First-principles data

## tetragonal Ag2CuSbSe4 (I-4)
DFT-LDA results
calculated VBM–CBM gap: 0.00 eV

## FeCo (Amm2)
r2SCAN meta-GGA results
remark: doubtful: it relaxed to a cell whose proportions differ from the given one's by over 8%
cell volume per atom: 11.5 Å³ per atom
experiment: FeCo (Pm-3m): volume 11.66 Å³/atom (diffraction)

## hexagonal NdHI2 (P63/mmc), +0.75% shear strain between [11-20] and [0001]
HSE06+D3(BJ) results
remark: doubtful: the cells may be in different spin or electronic states, so their differences needn't come from the stated change
calculated VBM–CBM gap: 3.05 eV

## monoclinic Se2PtS6 (C2/m)
HSE06+D3(BJ) results
remark: doubtful
reciprocal of the direction-averaged inverse hole effective mass: 0.758 m_0